DFT results

compound & space group & case & functional & remark & result & lab value \\
\hline
Gd2La2O3N & Pm, #6 & - & DFT (r2SCAN) & doubtful: the cell and its end members may not have kept one structure & energy of mixing from GdLaO2 and GdLaN2 in the R-3m structure -50.30 meV/atom & - \\
Rb2NaTa3O9 & P-3m1, #164 & - & hybrid DFT (HSE06) & - & formation energy -2.7 eV per atom & - \\
Cs2HgPbSe4 & I-4 & - & hybrid DFT (HSE06) & - & density 5.386 g/cm³; mean distance to the nearest neighbour 2.902 Å; lattice constant a 8.144 Å; lattice constant c 9.200 Å; mean distance from the Pb site to its 4 nearest neighbours 2.637 Å & - \\
VNbMoP3 & R3, #146 & (0001) in-plane biaxial strain of +0.8% & hybrid DFT (HSE06) & - & computed band gap 0.0 eV & - \\
CaAgSeI & R-3m & - & r2SCAN+D3(BJ) & - & computed smallest direct gap 2.061 eV & - \\
LiAg2Sc3O6 & C2/m, #12 & - & MACE-MPA-0 (machine-learned potential) & without LO-TO splitting & highest zone-center phonon frequency 602 cm⁻¹ & - \\
HfPt3S3Se5 & Pm & - & PET-OMAD-S+D3(BJ) (machine-learned potential) & doubtful: it relaxed to a cell whose proportions differ from the given one's by over 8%; without LO-TO splitting & highest zone-center phonon frequency 362 cm⁻¹ & - \\
TiCo2Ni & P4/mmm, #123 & - & EAM (force field) & - & volume 12 Å³ per atom & - \\
SrMn2P2 & Fmmm, #69 & - & hybrid DFT (HSE06) & - & density of states within about 0.4 eV of the Fermi level 0.193 states/eV per atom; spin polarisation near the Fermi level -4.71 %; largest spin moment on one atom 4.432 μB & - \\
CaCu2SiTe4 & I-42m & - & HLE16 & - & mean electron effective mass 0.89 electron masses & - \\
magnesium telluride (MgTe) & R3m, #160 & (0001) in-plane biaxial strain of +1% & hybrid DFT (HSE06) & - & computed smallest direct gap 3.142 eV & unstrained MgTe (F-43m): band gap = 3.5 eV (quoted in the Experimental column of Table 1) \\
Cs2SrMnI2Br4 & I4/mmm, #139 & - & r2SCAN+rVV10 & doubtful: the cell and its end members may not have kept one structure & energy of mixing from Cs2SrMnBr6 and Cs2SrMnI6 in the Fm-3m structure 6.426 meV/atom & - \\
yttrium pyrogermanate (Y2Ge2O7) & C2/m, #12 & (001) in-plane biaxial strain of +2%, no out-of-plane cell relaxation & DFT (r2SCAN) & without LO-TO splitting & highest zone-center phonon frequency 928 cm⁻¹ & - \\
Au2GeS3 & Cc, #9 & - & M06-2X & - & computed smallest direct gap 3.654 eV & - \\
CdSn4SeTe4 & I4mm, #107 & - & hybrid DFT (HSE06) & - & density of states within about 0.2 eV of the Fermi level 0.050 states/eV per atom & - \\
InGa5P3Sb3 & P3m1, #156 & at 3 GPa & PET-MAD-S 1.6+D3(BJ) (machine-learned potential) & without LO-TO splitting & highest zone-center phonon frequency 387 cm⁻¹ & - \\
BaNiZnAs2 & I-4m2, #119 & - & DFT (PBEsol) & - & bulk modulus 65 GPa & - \\
IrPd2Zn & I4/mmm, #139 & - & DFT (PBEsol) & - & elastic Debye temperature 314.5 K & - \\
TiGe & Imm2 & on the lattice of SnGe & HSEsol & - & largest spin moment on one atom 1.392 μB & - \\
Zn2HgSe2Te & Cm & - & DFT (PBEsol) & doubtful: it relaxed to a cell whose proportions differ from the given one's by over 8% & lowest optical phonon at the zone centre (negative if imaginary) 21.30 cm⁻¹ & - \\
Ta5V & Cmmm & +2.25% biaxial strain in the (010) plane, other dimensions held & DFT (PBEsol) & without LO-TO splitting & highest zone-center phonon frequency 202 cm⁻¹ & - \\
TaNi2Cu & I-4m2, #119 & - & DFT (PBEsol) & - & formation energy -0.2 eV per atom & - \\
RbCdSbBr6 & P312, #149 & - & DFT (PBEsol) & - & formation energy -1.1 eV per atom & - \\
LiIrAs2O6 & R3, #146 & - & DFT (LDA) & doubtful: it relaxed to a cell whose proportions differ from the given one's by over 8% & hole mass (harmonic mean over directions) 2.910 m_e & - \\